First-principles data

At the DFT (r2SCAN) level, the (101) facet of sellaite (MgF2) (film 7.7 angstroms in thickness) shows an ionization potential of 8.8 eV.

According to HSE06@PBE, a (10-10) film of SiO2 (t ≈ 7 Å, outermost O atoms replaced with S) has an ionization potential of 7.4 eV.

At the HSE03 level, a (001)-oriented rock-salt ScN surface in Fm-3m (film 15.8 angstroms in thickness) shows an ionization potential of 4.0 eV.

According to WC, a (001)-oriented TiZrO4 surface in P2/c (film 12.7 angstroms in thickness) has an ionization potential of 5.8 eV.

According to PBEsol+D3, a sheet of InBr3 in C2/m (number of layers: 2) has an ionization potential of 7.2 eV.

According to DFT (PBEsol), a (100)-oriented orthorhombic MgSiN2 surface (film 7.9 angstroms in thickness) has an ionization potential of 4.9 eV.

At the PBEsol+D3 level, a (110)-oriented chalcopyrite InCuSe2 surface in I-42d (film 8.3 angstroms in thickness) shows an ionization potential of 5.1 eV. When InCuSe2 (I-42d) is measured, the ionisation energy is 5.65 eV (single crystal, (011) face, photoelectron spectroscopy).

At the DFT (r2SCAN) level, a (100)-oriented ZrHfO4 surface in Pmmn (film 7.1 angstroms in thickness) shows an ionization potential of 6.1 eV.

At the LAK level, a (0001)-oriented beta-Si3N4 surface in P6_3/m (film 5.9 angstroms in thickness) shows an ionization potential of 6.4 eV.

At the PBE+D3(BJ) level, the (001) surface of K3Cl2Br in Immm (13.8 Å film) shows an ionization potential of 5.3 eV.

At the hybrid DFT (HSE06) level, a (001)-oriented rock-salt PbSe surface (film 12.4 angstroms in thickness) shows an ionization potential of 4.8 eV.

According to DFT (PBEsol), the (111) surface of antifluorite Li2Se in Fm-3m (6.9 Å film) has an ionization potential of 4.7 eV.

At the DFT (PBEsol) level, a (10-10)-oriented AlSc2N3 surface in P-3m1 (film 8.1 angstroms in thickness) shows an ionization potential of 4.0 eV.

According to PBEsol+D3, a (11-20)-oriented Cd2MgSeTe2 surface in P3m1 (film 4.5 angstroms in thickness) has an ionization potential of 5.7 eV.

At the AM05 level, a (100) film of Ga2O3 (t ≈ 12 Å, outermost Ga atoms replaced with In) shows an ionization potential of 6.8 eV.

At the r2SCAN+D4 level, the (010) surface of CsNC in Amm2 (14.4 Å film) shows an ionization potential of 6.0 eV.